Task: estimate the r2SCAN result for CoTi3TaO10 (C2/m).
Answer: B$_{0}$ 197 GPa

Task: estimate the r2SCAN result for Ti$_{5}$Mo$_{2}$Zn$_{2}$C$_{6}$ (R$\bar{3}$m).
Answer: calculated E$_{gap}$ 0.00 eV

Q: What does r2SCAN give for YGaSe2 (R-3m)?
A: The ε$_{∞}$ (r2SCAN) is 8.65.

Q: What does r²SCAN, against HSE06's band edges give for P on S's site in SrCuZnGaS4 (Cc)?
A: The donor transition level below the conduction band minimum is 3.02 eV, the acceptor level above the VBM is 1.14 eV, the deepest defect transition level, from the nearer of the VBM and CBM is 1.14 eV, the peak position of the acceptor luminescence band is 1.69 eV and the classical energy barrier to non-radiative capture at the defect is 2.17 eV.

Q: What does G₀W₀@r²SCAN give for Mg$_{4}$N$_{2}$S (Fd$\bar{3}$m)?
A: The calculated direct bandgap E$_{g}$,dir (G0W0 with SOC) is 3.98 eV and the calculated E$_{g}$,dir − E$_{g}$ (G0W0+SOC) is 0.00 eV.

Task: estimate the r2SCAN result for RbZn$_{4}$SbTe$_{3}$O$_{16}$ (P2/m).
Answer: theoretical density 5.45 g cm⁻³ and cohesive energy 3.82 eV atom⁻¹

Task: estimate the r²SCAN+rVV10 result for the (101) Li$_{3}$Al$_{3}$Sb$_{4}$ surface (P$\bar{4}$2m) (remark: may be polar).
Answer: E$_{surf}$ 0.63 J m-2

Task: estimate the r2SCAN result for Ir$_{9}$O (P2$_{1}$/m).
Answer: magnetic moment 0.00 μB/atom

Task: estimate the HSE06 result for BaReO$_{3}$ (P6$_{3}$/mmc).
Answer: calculated lowest direct bandgap 2.50 eV and calculated E$_{g}$ (with SOC) 2.17 eV

Task: estimate the r²SCAN+rVV10 result for the (100) ordered In$_{0.75}$Ga$_{0.25}$P surface (P$\bar{4}$m2).
Answer: E$_{surf}$ 0.87 J m-2

Q: What does r²SCAN+rVV10 give for Y$_{7}$N$_{3}$Te$_{6}$ (P$\bar{3}$1m)?
A: The B$_{0}$ is 59 GPa.

Task: estimate the r2SCAN result for the (2$\bar{1}$$\bar{1}$3) Al$_{3}$VO$_{6}$ surface (R3) (remark: may be polar).
Answer: E$_{surf}$ 1.91 J m-2

Q: What does r2SCAN give for La2MnNbO6 (P21/c)?
A: The formation energy is -3.12 eV atom⁻¹.

Q: What does r2SCAN give for the (110) MgPt$_{2}$Al surface (Fm$\bar{3}$m)?
A: The work function φ is 4.48 eV.

Task: estimate the r²SCAN+U result for a neutral vacant nickel site in Ni$_{8}$MnO$_{9}$ (P$\bar{3}$1m) (nickel chemical potential at its upper limit).
Answer: ΔE$_{f}$ 1.60 eV

Task: estimate the r2SCAN result for the (0001) surface of SrSn2Bi (R-3m).
Answer: E$_{surf}$ 0.39 J m-2

Task: estimate the r2SCAN result for Zr$_{5}$B$_{4}$As$_{2}$N$_{2}$ (P$\bar{3}$m1).
Answer: magnetic moment 0.00 μB/atom

Task: estimate the r²SCAN+U result for CaTiV$_{2}$O$_{7}$ (Pnma).
Answer: B$_{0}$ 55 GPa

Task: estimate the HSE06 result for NaSbS$_{2}$ (R$\bar{3}$).
Answer: calculated lowest direct bandgap 2.70 eV, calculated E$_{g}$ (with SOC) 2.47 eV, theoretical density 3.39 g cm⁻³ and formation energy with respect to competing phases 19 meV/atom
When NaSbS2 (C2/c) is measured, the optical gap is 1.73 eV (at room temperature, by diffuse reflectance, on a powder). When NaSbS2 (alloy, Fm-3m) is measured, the smallest direct gap is 2.0 eV (film, optical absorption). When NaSbS2 (β, NaCl type, high-temperature modification, Fm-3m) is measured, the density is 3.6 g/cm³ (X-ray density).

Task: estimate the r2SCAN result for Sr3Al2O6 (I4/mmm).
Answer: theoretical density 4.83 g cm⁻³, formation energy with respect to competing phases 43 meV/atom and cohesive energy 5.86 eV atom⁻¹

Q: What does RPBE give for the (10-11) surface of Zr6SiBr12 (R-3) (remark: relaxed again to a c axis 9% longer than its try's)?
A: The adsorption energy of atomic hydrogen at the GGA-RPBE level is -0.33 eV.

Task: estimate the r2SCAN result for the (010) VIr$_{4}$Be$_{3}$ surface (Pmmn).
Answer: E$_{surf}$ 2.71 J m-2

Q: What does r2SCAN give for OsSi2P4 (P1)?
A: The B$_{0}$ is 145 GPa.

Q: What does r2SCAN give for Mo$_{3}$Au$_{2}$N$_{2}$ (P6$_{3}$/mmc)?
A: The magnetic moment is 0.00 μB/atom.